{"compound": "PtZnPb2O6", "space_group": "R3, rhombohedral", "system": "ordering with R3 symmetry, 68% of pairs unlike", "method": "DFT (PBEsol)", "volume [Å³ per atom]": 12.6}
{"compound": "Ga3N2P", "space_group": "R32, rhombohedral", "method": "rVV10", "remark": "doubtful", "hole mass (harmonic mean over directions) [m_e]": 2.289}
{"compound": "rutile VO2", "method": "PBEsol+SOC", "density of states within about 0.2 eV of the Fermi level [states/eV per atom]": 0.511, "largest spin moment on one atom [μB]": 1.037, "largest orbital moment on one atom, in size [μB]": 0.025}
{"compound": "ZrTi5S8", "space_group": "Cmmm", "system": "+1.5% uniaxial strain along [001]", "method": "DFT (r2SCAN)", "volume [Å³ per atom]": 17.3}
{"compound": "CuFeO2", "space_group": "P63/mmc, hexagonal", "system": "parallel magnetic moments", "method": "DFT (PBEsol)", "volume [Å³ per atom]": 9.7, "experiment": "CuFeO2 (R-3m): volume 11.41 Å³/atom (diffraction)"}
{"compound": "Cu3TaS3Te", "space_group": "R3m", "method": "DFT (PBEsol)", "bulk modulus [GPa]": 45}
{"compound": "RuO2", "space_group": "P42/mnm, tetragonal", "method": "r²SCAN+rVV10", "density of states within about 0.2 eV of the Fermi level [states/eV per atom]": 0.516}
{"compound": "YbPt5", "space_group": "Cm, monoclinic", "system": "+2% equibiaxial strain in (001)", "method": "DFT (r2SCAN)", "density of states within about 0.2 eV of the Fermi level [states/eV per atom]": 0.799}
{"compound": "ordered BiSbS0.5Te2.5", "space_group": "R3m, rhombohedral", "method": "rev-vdW-DF2", "calculated smallest direct gap [eV]": 0.273}
{"compound": "Co3Ni7", "space_group": "Amm2", "system": "-1% uniaxial strain along [100]", "method": "rMS-RPBEl", "density of states within about 0.2 eV of the Fermi level [states/eV per atom]": 0.895, "spin polarisation near the Fermi level [%]": -67.17, "largest spin moment on one atom [μB]": 1.859}
{"compound": "Ta4Co7Ag", "space_group": "R-3m, rhombohedral", "system": "uniaxially strained by -1% along [1-100]", "method": "EAM (force field)", "volume [Å³ per atom]": 13.7}
{"compound": "BeCl2", "space_group": "Ibam, orthorhombic", "system": "in the BeBr2 lattice", "method": "LDA (VWN)", "calculated band gap [eV]": 5.81}